Computed values

Task: estimate the r2SCAN result for defect chalcopyrite HgAl2Se4 (space group I-4).
Answer: average partial charge on mercury by Bader partitioning 0.45 e, average partial charge on aluminum by Bader partitioning 2.22 e and average partial charge on selenium by Bader partitioning -1.22 e

Q: What does r2SCAN give for AgAuSn6 (space group R-3, #148)?
A: The number of 4d electrons per silver atom in filled states is 9.7, the normalized first moment of the occupied Ag 4d projected density of states about EF is -5.33 eV, the number of 5d electrons per gold atom in filled states is 9.6, the normalized first moment of the occupied Au 5d projected density of states about EF is -5.09 eV, the number of 5s electrons per tin atom in filled states is 1.6 and the normalized first moment of the occupied Sn 5s projected density of states about EF is -6.82 eV.

Task: estimate the r²SCAN+rVV10 result for C10H6BrNO2 (space group P-1).
Answer: atomic volume 11.4 Å³/atom
As measured, it has a volume of 11.86 Å³/atom (122 K, diffraction).

Task: estimate the r²SCAN+rVV10 result for Y5As4Te (space group Immm, #71).
Answer: enthalpy of formation -1.81 eV atom⁻¹

Q: What does HSE06 give for Ag3IrF8 (space group C2, #5)?
A: The max. abs. magnetic moment per Ir atom (within atomic spheres) is 0.61 μ_B, the max. abs. magnetic moment per Ag atom (within atomic spheres) is 0.41 μ_B and the max. abs. magnetic moment per F atom (within atomic spheres) is 0.12 μ_B.

Q: What does r2SCAN give for YScGa3 (space group Cmcm)?
A: The B0 is 82 GPa.

Q: What does r2SCAN give for PrSmO2Cl2 (space group P4mm, #99)?
A: The distance between the nearest samarium and oxygen atoms is 2.31 Å, the distance between the nearest praseodymium and oxygen atoms is 2.36 Å, the distance between the nearest praseodymium and chlorine atoms is 3.08 Å and the distance between the nearest samarium and chlorine atoms is 3.10 Å.

Q: What does r2SCAN give for Ac2ZrN2S2 (space group I4/mmm)?
A: The electron effective mass in the ab plane is 0.23 mₑ and the me*[001] is 10 mₑ.

Task: estimate the r2SCAN result for RbAuF6 (space group R-3, #148).
Answer: shear elastic modulus 9.4 GPa, Young's modulus (Y) 24.0 GPa, Poisson ratio 0.28, mass per unit volume 5.19 g/cm3, bulk modulus under hydrostatic loading 18.2 GPa and universal anisotropy index A^U 1.4

Q: What does r2SCAN give for FeIrAl2 (space group P4/mmm, #123)?
A: The magnetic moment per atom is 0.00 μB/atom.

Q: What does r²SCAN shifted to the HSE06 gap give for Sr4PbO6 (space group R-3c)?
A: The energy at which direct absorption first reaches 1 per micrometre is 3.79 eV, the calculated onset energy in excess of the band gap Eg is 0.34 eV, the energy at which direct absorption first reaches 10 per micrometre is 4.28 eV, the absorption coefficient at 589 nm from direct transitions is 0.00 per μm and the ideal PCE at 0.5 μm absorber thickness (direct transitions only) is 0.4 %.

Task: estimate the r2SCAN result for Y2Ni3RhP4 (space group P-4m2, #115).
Answer: enthalpy of formation -1.08 eV atom⁻¹

Task: estimate the r²SCAN+rVV10 result for BaNp2S4 (space group Cmcm, #63).
Answer: magnetic moment per atom 1.14 μB/atom

Task: estimate the r2SCAN result for HfZr2NiIr2Ga3 (space group Amm2, #38).
Answer: C44 86.4 GPa, C55 104 GPa and C66 108 GPa

Q: What does r2SCAN give for CaAsO2Cl (space group P2_1/m, #11)?
A: The energy separation between the two highest valence bands is 0.85 eV.

Task: estimate the r2SCAN result for Ba2GeO2S2 (space group P2_1/m, #11).
Answer: mh* along b 0.54 mₑ and hole effective mass along [001] 3.7 mₑ

Task: estimate the r²SCAN+rVV10 result for Rb3La3CeS8 (space group R-3m, #166).
Answer: atomic volume 31.9 Å³/atom

Q: What does r2SCAN give for TiSb (titanium monoantimonide) (space group Cmcm, #63)?
A: The density of states at the Fermi level with spin-orbit coupling is 0.57 per eV per atom.

Task: estimate the r2SCAN result for Ca2Zn4InGa3 (space group P-4m2).
Answer: reflectivity at 450 nm 53 %, reflectivity at 550 nm 57 %, reflectivity at 633 nm 54 % and reflectivity at 650 nm 52 %

Q: What does r2SCAN give for KZn4SbO7 (space group P63mc)?
A: The average partial charge on potassium by Bader partitioning is 0.86 e, the average partial charge on zinc by Bader partitioning is 1.30 e, the average partial charge on antimony by Bader partitioning is 3.06 e and the average partial charge on oxygen by Bader partitioning is -1.30 e.

Task: estimate the r²SCAN+U+rVV10 shifted to the HSE06 gap result for (H3O)Fe(H5O2)F5·2H2O (space group Pc, #7).
Answer: index of refraction along b at a wavelength of 589 nm 1.45, refractive index at 589 nm normal to the bc plane 1.46 and refractive index n in the crystallographic c direction at λ = 589 nm 1.47

Q: What does r2SCAN give for Y6Ag5Ga (space group Cmmm, #65)?
A: The PDOS(EF) of yttrium 4d orbitals per eV per atom of Y is 0.73, the PDOS(EF) of silver 4d orbitals per eV per atom of Ag is 0.051, the PDOS(EF) of gallium 4s orbitals per eV per atom of Ga is 0.018 and the PDOS(EF) of gallium 4p orbitals per eV per atom of Ga is 0.55.

Q: What does r²SCAN+rVV10 give for CaScSb (space group I4/mmm, #139)?
A: The mean Bader atomic volume of calcium is 15.6 Å^3, the mean Bader atomic volume of scandium is 18.6 Å^3 and the mean Bader atomic volume of antimony is 47.8 Å^3.

Task: estimate the r²SCAN+U result for Sr2FePtO6 (space group P2_1/c, #14).
Answer: Fermi-level density of states 0.32 per eV per atom

Q: What does r²SCAN+rVV10 give for C25H20N2O8 (space group P1, #1)?
A: The average partial charge on carbon by Bader partitioning is 0.17 e, the average partial charge on hydrogen by Bader partitioning is 0.08 e, the average partial charge on oxygen by Bader partitioning is -0.84 e and the average partial charge on nitrogen by Bader partitioning is 0.38 e.

Task: estimate the r²SCAN+rVV10 shifted to the HSE06 gap result for CePuH2Cl4 (space group P-6m2, #187).
Answer: long-wavelength refractive index 1.86, high-frequency dielectric constant 3.46, n(589 nm) 1.89, optical birefringence (λ → ∞) 0.126, Δn at 589 nm 0.143 and Abbe number 39

Q: What does r2SCAN give for YNiAl4 (space group Cmcm, #63)?
A: The PDOS(EF) of yttrium 4d orbitals per eV per atom of Y is 0.52, the PDOS(EF) of nickel 3d orbitals per eV per atom of Ni is 0.27 and the PDOS(EF) of aluminum 3p orbitals per eV per atom of Al is 0.22.

Q: What does r2SCAN give for Nd4Mg7Ge6 (space group C2/m, #12)?
A: The shear elastic modulus is 47.0 GPa, the Young's modulus (Y) is 113 GPa, the Poisson ratio is 0.21, the mass per unit volume is 5.05 g/cm3, the bulk modulus under hydrostatic loading is 64.0 GPa and the universal anisotropy index A^U is 0.18.

Q: What does r2SCAN give for Hf2NiRh5 (space group Pbam, #55)?
A: The enthalpy of formation is -0.73 eV atom⁻¹.

Task: estimate the r²SCAN+U result for Cs2UBr6Cl (space group R-3, #148).
Answer: valence-band effective DOS at 300 K 6.3e+20 cm⁻³, splitting between the top valence band and the next same-spin band 0.00 eV and energy distance to the opposite-spin VBM 0.08 eV

Q: What does r2SCAN give for CaYMg14 (space group P-6m2, #187)?
A: The B0 is 37 GPa.

Task: estimate the r2SCAN result for Fe2IrPt6 (space group Fmmm, #69).
Answer: PDOS(EF) of iron 3d orbitals per eV per atom of Fe 0.47, PDOS(EF) of iridium 5d orbitals per eV per atom of Ir 1.04 and PDOS(EF) of platinum 5d orbitals per eV per atom of Pt 0.52